Simulation summary

spinel zinc iron oxide, on the r2SCAN+U structure by mBJ => calculated band gap 2.05 eV; vs experimental value: band gap = 1.9 eV (approximate value)
alpha-CsCl (space group Pm-3m), on the r2SCAN+rVV10 structure by G0W0 from HSE06 => calculated band gap 8.58 eV; vs experimental value: band gap = 8.1 eV
caesium tin iodide (space group Pnma) by r2SCANh (remark: it relaxed far from the starting structure) => calculated band gap 1.22 eV
CuSCN (space group Pbca) by B3LYP => calculated band gap 3.91 eV; vs experimental value: CuSCN (phase not stated): band gap = 3.6 eV
fluorite calcium difluoride by DFT (LDA) => calculated band gap 7.38 eV; vs experimental value: band gap = 12.0 eV
Na2Te (space group Fm-3m), on the r2SCAN+rVV10 structure by evGW0 => calculated band gap 4.24 eV
Cs$_2$CdSn$_3$Se$_8$ (space group P2$_1$2$_1$2$_1$) by PBE0 => calculated band gap 3.00 eV; vs experimental value: band gap = 2.16 eV (orthorhombic)
Cr$_{23}$C$_6$ (space group Fm$\bar{3}$m) by vdW-DF3-opt2 => calculated band gap 0.00 eV; vs experimental value: band gap = 0 eV (metallic, no gap)
CsInTe2 (space group C2/c), on the r2SCAN+rVV10 structure by PBE0 => calculated band gap 2.96 eV; vs experimental value: CsInTe2 (I4/mcm): band gap = 2.16 eV
BaV$_2$O$_6$·H$_2$O (space group P2$_1$2$_1$2$_1$), on the r2SCAN structure by LC-ωPBE => calculated band gap 10.29 eV
Ba$_2$B$_6$O$_9$(OH)$_4$ (space group P2$_1$), on the r2SCAN structure by B3LYP => calculated band gap 7.55 eV
Bi2Fe4O9 (space group Pbam) by LAK => calculated band gap 2.05 eV; vs experimental value: band gap = 2.1 eV (approximate value)